{"compound": "Ca2PdO4", "space_group": "#65", "method": "PBEsol", "remark": "without LO-TO splitting", "top zone-centre optical mode [1/cm]": 530}
{"compound": "Na2AgBi", "space_group": "#63", "method": "SevenNet-0 (machine-learned potential)", "remark": "without LO-TO splitting", "top zone-centre optical mode [1/cm]": 169}
{"compound": "LiCu2VSe4", "space_group": "P-42m", "method": "PBEsol", "remark": "without LO-TO splitting", "top zone-centre optical mode [1/cm]": 412}
{"compound": "moncheite (platinum ditelluride)", "method": "HSE06", "remark": "without LO-TO splitting", "top zone-centre optical mode [1/cm]": 176}
{"compound": "Ba2As", "space_group": "#139", "system": "(100) biaxial strain, ε = -1.5%", "method": "HSE06", "remark": "without LO-TO splitting", "top zone-centre optical mode [1/cm]": 146}
{"compound": "Mo2IrNi", "space_group": "#47", "method": "PBEsol", "remark": "without LO-TO splitting", "top zone-centre optical mode [1/cm]": 249}
{"compound": "TaVGa", "space_group": "Imma", "system": "-0.5% biaxial strain in the (100) plane", "method": "MACE-MPA-0 (machine-learned potential)", "remark": "without LO-TO splitting", "top zone-centre optical mode [1/cm]": 309}
{"compound": "PbGe9", "space_group": "#119", "method": "PBEsol", "remark": "without LO-TO splitting", "top zone-centre optical mode [1/cm]": 271}
{"compound": "Na3Ag3Sb2", "space_group": "#166", "system": "+2% strain along the [0001] axis, no transverse cell relaxation", "method": "PBEsol", "remark": "without LO-TO splitting", "top zone-centre optical mode [1/cm]": 220}
{"compound": "Y2RhAuAl4", "space_group": "#38", "method": "PET-OMAD-S (machine-learned potential)", "remark": "without LO-TO splitting", "top zone-centre optical mode [1/cm]": 367}
{"compound": "AlBNP", "space_group": "#156", "system": "-3% uniaxial deformation along [1-100]", "method": "r2SCAN", "remark": "without LO-TO splitting", "top zone-centre optical mode [1/cm]": 846}
{"compound": "delafossite silver aluminate", "space_group": "#166", "system": "(10-10) biaxial strain, ε = +2.4%", "method": "LDA", "remark": "without LO-TO splitting", "top zone-centre optical mode [1/cm]": 670, "experimental value": "unstrained AgAlO2 (3-layer polytype, R-3m): highest zone-centre phonon = 711 cm⁻¹ (powder, Raman)"}
{"compound": "CsLuO2", "space_group": "#194", "method": "MACE-MPA-0 (machine-learned potential)", "remark": "without LO-TO splitting", "top zone-centre optical mode [1/cm]": 489}
{"compound": "L12 PtCu3", "system": "+2% uniaxial deformation along [110]", "method": "r2SCAN", "remark": "without LO-TO splitting", "top zone-centre optical mode [1/cm]": 233}
{"compound": "TeSe2", "space_group": "#12", "system": "+1% uniaxial deformation along [001]", "method": "rVV10", "remark": "without LO-TO splitting", "top zone-centre optical mode [1/cm]": 172}
{"compound": "ordered AgIn0.5Ga0.5Te2", "space_group": "#121", "method": "vdW-DF2", "remark": "without LO-TO splitting", "top zone-centre optical mode [1/cm]": 174}
{"compound": "ZrTa3Si2", "space_group": "Fmm2", "method": "PBEsol", "remark": "without LO-TO splitting", "top zone-centre optical mode [1/cm]": 424}
{"compound": "ordered In0.25Ga0.75Sb", "space_group": "#160", "method": "r2SCAN", "remark": "without LO-TO splitting", "top zone-centre optical mode [1/cm]": 218}
{"compound": "InAl2NP2", "space_group": "#8", "method": "HSE06", "remark": "without LO-TO splitting", "top zone-centre optical mode [1/cm]": 651}
{"compound": "ordered In0.8Al0.2P0.6As0.4", "space_group": "#160", "method": "PBEsol", "remark": "without LO-TO splitting", "top zone-centre optical mode [1/cm]": 424}
{"compound": "ordered BeHgS0.5Te1.5", "space_group": "#25", "system": "(001) biaxial strain, ε = -3%", "method": "PET-OMAD-S+D3(BJ) (machine-learned potential)", "remark": "without LO-TO splitting", "top zone-centre optical mode [1/cm]": 535}
{"compound": "CuInSnTe3Se", "space_group": "#1", "method": "PET-OMAD-S (machine-learned potential)", "remark": "without LO-TO splitting", "top zone-centre optical mode [1/cm]": 200}
{"compound": "zinc metagermanate", "space_group": "#51", "method": "rVV10", "remark": "without LO-TO splitting", "top zone-centre optical mode [1/cm]": 805}
{"compound": "Zr3NiCu2Al3", "space_group": "P-62m", "method": "MACE-MPA-0 (machine-learned potential)", "remark": "without LO-TO splitting", "top zone-centre optical mode [1/cm]": 308}